Calculations on Zr5Si3N (space group P63/mcm) with a learned potential, at 300 K with vibrations, on a structure that the potential relaxed and DFT didn't yield a vibrationally corrected equilibrium volume at 300 K (machine learning interatomic potential) of 16.79 A^3/atom.
Calculations on calcite-type aluminium orthoborate with a learned potential, at 300 K with vibrations, on a structure that the potential relaxed and DFT didn't yield a vibrationally corrected equilibrium volume at 300 K (machine learning interatomic potential) of 7.91 A^3/atom. As measured, it has a volume of 7.91 Å³/atom (diffraction).
Calculations on orthorhombic Bi₂TlCa₃ (space group Immm) with a learned potential, at 300 K with vibrations, on a structure that the potential relaxed and DFT didn't yield a vibrationally corrected equilibrium volume at 300 K (machine learning interatomic potential) of 31.49 A^3/atom.
Calculations on Ti2S (space group Pnnm) with a learned potential, at 300 K with vibrations, on a structure that the potential relaxed and DFT didn't yield a vibrationally corrected equilibrium volume at 300 K (machine learning interatomic potential) of 14.71 A^3/atom. When it is measured, the volume is 14.72 Å³/atom (diffraction).